Computed values

We ran PBE on tetragonal lead orthostannate (Pb$_2$SnO$_4$) in No. 135 (under 2 GPa pressure) and found that its volume is 17.7 Å³ per atom. Experiment gives AuMg (Pm-3m) a volume of 17.48 Å³/atom (diffraction). When B2 AuMg is calculated with PBE, the volume is 18.1 Å³ per atom. We ran MACE-MPA-0+D3(BJ) (machine-learned potential) on Al2TaNbO8 in Cm (-1.5% biaxial strain in the (001) plane) and found that its volume is 11.8 Å³ per atom. We ran r2SCAN on tetragonal Hg$_3$BN$_3$ in No. 123 and found that its volume is 14.4 Å³ per atom. When orthorhombic MoWC$_2$ in No. 25 is calculated with PBEsol, the volume is 10.2 Å³ per atom. We ran r2SCAN on V3Co2NiSi3 in P3m1 (-0.8% uniaxial strain along [1-100]) (remark: doubtful) and found that its volume is 13.3 Å³ per atom. When TiNi2Al in Fm-3m is calculated with PBE, the volume is 12.8 Å³ per atom. When tetragonal Ni$_2$Pt$_2$Co$_2$RuMn in No. 123 is calculated with SevenNet-0 (machine-learned potential) (remark: doubtful: it relaxed to a cell whose proportions differ from the given one's by over 8%), the volume is 12.6 Å³ per atom. When tetragonal PdIr$_2$ in No. 139 is calculated with PBEsol, the volume is 14.3 Å³ per atom. We ran PET-MAD-S 1.6 (machine-learned potential) on monoclinic HgCd$_5$Te$_6$ in No. 12 (under 3 GPa pressure) and found that its volume is 26.8 Å³ per atom. When trigonal Pt$_6$GeSi$_2$ in No. 157 (+0.75% biaxial strain parallel to (0001)) is calculated with r²SCAN+rVV10, the volume is 15.1 Å³ per atom. We ran PBEsol on orthorhombic SnZrS$_4$ in No. 65 and found that its volume is 22.7 Å³ per atom. We ran PET-MAD-S 1.6 (machine-learned potential) on hexagonal Cd$_2$MgS$_3$ in No. 186 (+2% biaxial strain parallel to (10$\bar{1}$0)) and found that its volume is 24.9 Å³ per atom. We ran PBEsol on monoclinic SnSiO$_4$ in No. 4 (+1% biaxial strain parallel to (001)) and found that its volume is 18.2 Å³ per atom. In the lab, unstrained LaAs (Fm-3m) shows a volume of 29.09 Å³/atom (diffraction). When B1 lanthanum monoarsenide (-3% biaxial strain parallel to (001)) is calculated with revPBE, the volume is 28.8 Å³ per atom. When rhombohedral In$_5$P$_3$As$_2$ in No. 160 (-1.2% biaxial strain parallel to (0001)) is calculated with PBEsol, the volume is 26.1 Å³ per atom.